- cubic TaV (Pm$\bar{3}$m, #221): GGA-PBEsol resistivity at 300 K 18.3 μΩ cm
- trigonal SiC (P3m1, #156), at 2.5 GPa: PET-MAD-S 1.6 (machine-learned potential) volume 10.2 Å³/atom [experiment: SiC (R3m) at ambient pressure: volume 10.33 Å³/atom (diffraction)]